Within r2SCANh, Be (beryllium) (space group P63/mmc, no. 194) is found to have a K_0 of 125 GPa. Measurements on it find a bulk modulus of 115.7 GPa (hexagonal, single crystal, 200 K, Reuss value from single-crystal elastic constants).
B27 iron monoboride was studied in HSE06+D3, where its K_0 equals 174 GPa. Experiment gives it a bulk modulus of 248 GPa (powder, X-ray diffraction in a diamond anvil cell to 24 GPa).
grossular (Ca3Al2Si3O12) was studied in r²SCAN, where its K_0 equals 171 GPa. Experiment gives it a bulk modulus of 168.4 GPa (cubic garnet, single crystal, Brillouin spectroscopy).
Mn2SiO4 (manganese orthosilicate) (space group Pnma, no. 62) was studied in LDA, where its K_0 equals 136 GPa. Experiment gives it a bulk modulus of 128.8 GPa (olivine, single crystal, 298 K, adiabatic, Hill average of single-crystal constants, resonance).
Within r2SCAN+U, Reuss's bound, as under hydrostatic pressure, O3-lithium cobalt oxide is found to have a K_0 of 158 GPa. In experiments on it, the bulk modulus is 149 GPa (powder, high-pressure X-ray diffraction).
strontianite (SrCO3) (space group Pnma) was studied in r2SCAN0, where its K_0 equals 67 GPa. In the lab, it shows a bulk modulus of 62 GPa (powder, high-pressure X-ray diffraction).
hcp erbium was studied in vdW-DF-cx, where its K_0 equals 46 GPa. Measurements on it find a bulk modulus of 44.4 GPa (CRC handbook value).
cubic potassium tantalate was studied in HSE06+D3, where its K_0 equals 222 GPa. In experiments on it, the bulk modulus is 230 GPa.
Within revTPSS, Ti3AlC2 (titanium aluminum carbide 312) (space group P63/mmc, no. 194) is found to have a K_0 of 167 GPa. In the lab, Ti3AlC2 (P63/mmc) shows a bulk modulus of 165 GPa (sound velocities).
Within r2SCAN+D4, spinel cobalt(II,III) oxide is found to have a K_0 of 233 GPa. In the lab, Co3O4 (Fd-3m) shows a bulk modulus of 190 GPa.
Within rVV10, Mo2BC (molybdenum borocarbide) (space group Cmcm, no. 63) is found to have a K_0 of 305 GPa.
buetschliite (K2Ca(CO3)2) was studied in rev-vdW-DF2, where its K_0 equals 52 GPa. In the lab, it shows a bulk modulus of 46.9 GPa (single crystal, 295 K, single-crystal and powder synchrotron XRD in a diamond anvil cell).
Within rVV10, Fe2P (space group P-62m) is found to have a K_0 of 204 GPa. Measurements on it find a bulk modulus of 165 GPa (powder).
Within PET-MAD, Reuss's bound at 300 K, on a structure that the potential relaxed and DFT didn't, Na2Mg(CO3)2 (space group R-3, no. 148) is found to have a K_0 of 61 GPa. In the lab, Na2Mg(CO3)2 (R-3) shows a bulk modulus of 71.1 GPa (single crystal, synchrotron single-crystal XRD in a diamond-anvil cell to 13.7 GPa).
diamond-cubic germanium was studied in revPBE, where its K_0 equals 56 GPa. In experiments on it, the bulk modulus is 77 GPa (298 K).
Within PBE0, perovskite sodium manganese trifluoride is found to have a K_0 of 64 GPa.